We ran MACE-MPA-0 (machine-learned potential) on a Cu-on-Pd substitution in PtPdSi [F-43m, No. 216] (1/8 substitution) and found that its substitution energy is 0.93 eV.
We ran DFT-PBE on ScInGa2B4N8 [C2, No. 5] (remark: doubtful) and found that its hole mass (harmonic mean over directions) is 1.382 m_e.
We ran AM05 on rock-salt YSb [Fm-3m] and found that its density of states within about 0.2 eV of the Fermi level is 0.150 states/eV per atom.
We ran DFT-PBEsol on the neutral C self-interstitial in Zr5CN4 [R-3m, No. 166] (30-atom host supercell) and found that its density of states within about 0.4 eV of the Fermi level is 0.304 states/eV per atom.
When an Al-on-Ge substitution in Ba2Ge [Pnma, No. 62] (1/8 substitution) is calculated with DFT-PBEsol (remark: doubtful), the net spin moment of the cell is 0.265 μB and the largest spin moment on one atom is 0.019 μB.
We ran DFT-PBEsol on a (11-20)-oriented TiWC surface [P3m1, No. 156] (thickness t = 4.5 Å) (remark: doubtful: it includes the strain energy of another functional's geometry) and found that its surface energy is 3.49 J/m².
When molybdenum hemicarbide [Pbcn, No. 60] is calculated with DFT-PBE, the volume is 12.5 Å³ per atom.
In experiments on undoped GaSe (P63/mmc), the band gap is 2.0 eV. We ran PBE+D3(BJ) on an In-on-Ga substitution in 2H beta-gallium monoselenide (1/16 substitution) (remark: doubtful) and found that its calculated widest gap near the Fermi level is 0.819 eV.